Ni3MoO4(TeO3)2 (P212121): calculated and measured properties

Volume
- calculated, r²SCAN+U: 13.95 Å³/atom
- expt.: 13.81 Å³/atom (293 K, diffraction)